Benchmark for FeGa (R-3m)

Lattice constant a: expt.: 12.437 Å (diffraction) | calculated: r2SCAN 12.46 Å; PBEsol 12.24 Å
Volume: expt.: 13.33 Å³/atom (diffraction) | calculated: r2SCAN 13.28 Å³/atom
Lattice constant c: expt.: 7.764 Å (powder diffraction refinement) | calculated: r2SCAN 7.696 Å; PBEsol 7.567 Å